DFT results

La$_{3}$LuO$_{6}$ (Cm)
functional: DFT-PBE
density: 7.225 g/cc
average nearest-neighbor distance: 2.301 Å
unit cell dimension a: 13.68 Å
lattice constant b: 3.938 Å
c-axis lattice parameter: 6.552 Å
angle β between the conventional lattice vectors a and c: 116.4 degrees

WReS4 (P21/m), pressure: 3 GPa
functional: r2SCAN+D3(BJ)
density of states N(E) averaged over approximately E$_{F}$ ± 0.4 eV: 0.305 states/eV per atom

NiRh$_{2}$Sn (Fm$\bar{3}$m)
functional: rSCAN
density of states N(E) averaged over approximately E$_{F}$ ± 0.2 eV: 1.173 states/eV per atom
average Fermi velocity: 1.843 10⁵ m/s
spin polarization ratio near the Fermi energy: -83.59 %
maximum atom-resolved spin moment: 0.897 μ_B

ordered In$_{0.6}$Ga$_{0.4}$P$_{0.8}$As$_{0.2}$ (R3m), +1.5% [0001] uniaxial strain
functional: DFT-PBE
mean atomic volume: 25 Å³ per atom

C$_{3}$Ge$_{2}$Sn$_{2}$V$_{3}$ (P3m1), using the Ge$_{2}$Si$_{3}$C$_{3}$Sn$_{2}$ cell parameters
functional: MS2
magnetic moment: 0.1 μB/atom

Mn$_{3}$Sn$_{2}$V$_{3}$ (P$\bar{6}$m2)
functional: PET-OMat-S (machine-learned potential)
B$_{0}$: 105 GPa

TeZr (P$\bar{6}$m2), ε$_{biax}$ = +0.75% in the (0001) plane
functional: DFT-PBE
remark: doubtful
density of states N(E) averaged over approximately E$_{F}$ ± 0.2 eV: 0.173 states/eV per atom

AlSb (R$\bar{3}$m), at 2 GPa
functional: DFT-r2SCAN
c$_{44}$: 8.82 GPa

BC$_{2}$Ta (P3m1)
functional: TPSS
density of states N(E) averaged over approximately E$_{F}$ ± 0.2 eV: 0.426 states/eV per atom

rhombohedral BaO$_{3}$Ti, at 12 GPa
functional: DFT-PBE
remark: doubtful
shortest center-to-vertex distance in the Ba coordination polyhedron: 2.762 Å

AgInY$_{2}$Zn$_{8}$ (Pmmm)
functional: vdW-DF-C09
ΔE$_{f}$: -0.3 eV/atom

Sb$_{3}$ScSe$_{3}$Te$_{3}$ (R3m)
functional: rev-vdW-DF2
calculated band-gap energy: 0.3 eV

γ-CuI (F$\bar{4}$3m), ε$_{biax}$ = -1% in the (111) plane
functional: rSCAN
conduction-band effective mass: 0.18 m_e
experiment: unstrained CuI (γ, zincblende, F-43m): electron mass = 0.3 m_e

HfO$_{6}$Zr$_{2}$ (Immm), at 2.5 GPa
functional: DFT (LDA)
unit cell dimension a: 3.537 Å
lattice constant b: 5.003 Å
c-axis lattice parameter: 10.61 Å
density: 8.081 g/cc
average nearest-neighbor distance: 2.158 Å
shortest center-to-vertex distance in the Hf coordination polyhedron: 2.153 Å

AlN$_{3}$Sc$_{2}$ (P$\bar{3}$m1), 17% unlike-species pairs, P3m1 ordering
functional: DFT (LDA)
remark: doubtful: it includes the strain energy of another functional's geometry
E − E(P$\bar{3}$m1 order, 33% unlike pairs): 5.302 meV per atom

Sr2TiSnO6 (P4/mmm)
functional: DFT-PBE
calculated band-gap energy: 3.0 eV

AlBiS$_{4}$Zn (I$\bar{4}$)
functional: DFT (LDA)
ΔE$_{f}$: -0.7 eV/atom

NiPt (P$\bar{6}$m2), +1.2% [0001] uniaxial strain
functional: MEAM (force field)
mean atomic volume: 13 Å³ per atom

ordered In$_{0.25}$Ga$_{0.75}$Sb (P$\bar{4}$3m)
functional: PET-OMAD-S (machine-learned potential)
ΔE$_{f}$: -0.1 eV/atom

ordered Sc$_{0.5}$Ga$_{0.5}$N (R$\bar{3}$m)
functional: DFT-PBEsol
lowest zone-center optical phonon frequency (negative if imaginary): 134.1 cm⁻¹
average electronic part of the relative permittivity: 8.984

GeSi6C7 (I-4m2), -1% biaxial strain in the (100) plane
functional: MACE-MPA-0+D3(BJ) (machine-learned potential)
mean atomic volume: 10 Å³ per atom

ordered Ba$_{0.5}$Ca$_{0.5}$NbO$_{3}$ (P4/mmm), -3% biaxial strain in (001), no Poisson relaxation
functional: DFT-PBEsol
average nearest-neighbor distance: 2.127 Å
shortest center-to-vertex distance in the Nb coordination polyhedron: 1.956 Å
maximum first-shell Nb–neighbour separation r$_{max}$: 2.060 Å

ordered Ge$_{1.5}$Si$_{1.5}$N$_{4}$ (Pm), -2.25% [010] uniaxial strain
functional: DFT (LDA)
remark: doubtful
conduction-band effective mass: 0.61 m_e

BaSrHf2O6 (Imm2), +2.25% shear strain between [100] and [010]
functional: DFT-PBEsol
ΔE vs. the undeformed cell: 1.930 meV per atom
shear stress σ$_{s}$: 1.940 GPa

CuGdLaO$_{4}$ (I4mm)
functional: MACE-MPA-0 (machine-learned potential)
remark: without LO-TO splitting
highest phonon wavenumber at q = 0 (without LO–TO splitting): 483 cm⁻¹

BaMnSb2 (I4/mmm)
functional: PET-OMat-S (machine-learned potential)
remark: not the ground state
mean atomic volume: 31 Å³ per atom
experiment: volume = 31.22 Å³/atom (diffraction)

ordered SnSe$_{0.5}$Te$_{1.5}$ (Imm2)
functional: DFT-PBE
remark: doubtful: it includes the strain energy of another functional's geometry
ΔE$_{f}$: -0.1 eV/atom

GaZr (P$\bar{6}$m2)
functional: PET-MAD-S 1.6 (machine-learned potential)
lowest zone-center optical phonon frequency (negative if imaginary): 120.5 cm⁻¹

HfSTe, free-standing 2D crystal, both in-plane lattice constants changed by -0.5%
functional: DFT-PBE
lowest zone-center optical phonon frequency (negative if imaginary): 85.98 cm⁻¹

CrSb$_{2}$ (Fdd2)
functional: DFT (LDA)
density of states N(E) averaged over approximately E$_{F}$ ± 0.4 eV: 0.353 states/eV per atom
maximum atom-resolved spin moment: 3.080 μ_B
experiment: CrSb2 (orthorhombic marcasite, Pnnm): ordered moment = 1.9 μB (for Cr, neutron diffraction)

ordered SnS$_{0.25}$Se$_{0.5}$Te$_{0.25}$ (Cm)
functional: HSE06@PBE
remark: doubtful: the gap is so narrow that the bands may be crossed or inverted
calculated band-gap energy: 0.1 eV

ordered Sn$_{0.1}$Si$_{0.9}$ (R3m)
functional: GFN1-xTB (tight binding)
remark: without LO-TO splitting
highest phonon wavenumber at q = 0 (without LO–TO splitting): 468 cm⁻¹